Formula, Symmetry, Functional, Cell volume per atom [Å3/atom], experiment
zircon-type gadolinium orthovanadate, -, r2SCAN, 14, volume = 13.63 Å³/atom (diffraction)
Sc3O4, C2/c, r2SCAN, 13, -
SrGa₂S₄ (strontium gallium sulfide), #66, r2SCAN, 24, -
V₃PtC₂, #194, r2SCAN, 11, -